[r2SCAN] ordered Mg0.2Zn0.8S (Imm2): volume = 19.4 Å³ per atom
[r2SCAN] BeAl2O4 (beryllium aluminate) (Fd-3m): volume = 8.1 Å³ per atom [measured: BeAl2O4 (Pnma): volume 8.16 Å³/atom (diffraction)]